First-principles data

At the GFN1-xTB (tight binding) level, GeSi3 (P3m1) (+2% biaxial strain in the (10-10) plane) (remark: without LO-TO splitting) shows a highest phonon wavenumber at q = 0 (without LO–TO splitting) of 429 cm^-1. Experiment gives Si0.75Ge0.25 (diamond-type random alloy, Fd-3m) a highest zone-centre phonon of 502 cm⁻¹ (film, 300 K, Raman scattering).